First-principles data

- Ga3BP4 (space group P-43m): SCAN theoretical band gap 1.41 eV
- ordered Sc0.5Al0.5N (space group P-4m2): GW (G₀W₀@PBE) theoretical band gap 3.16 eV
- ZnTe (space group F-43m), +3% uniaxial strain along [111]: PBEsol theoretical band gap 1.08 eV [observed: unstrained ZnTe (sphalerite, F-43m): band gap = 2.2 eV]
- beta-NaN3: HSE06@PBE theoretical band gap 5.30 eV
- rock-salt KF: GW (G₀W₀@LDA) theoretical band gap 10.21 eV [observed: band gap = 10.9 eV]
- ZrTiW2N4 (space group I-4m2), on the lattice of ZrTiNb2N4: r2SCAN theoretical band gap 0.00 eV
- Nb2B (space group P-3m1), at the lattice parameters of Nb2C: BLYP theoretical band gap 0.00 eV
- BAlP2 (space group P3m1): PBE0@PBE theoretical band gap 1.73 eV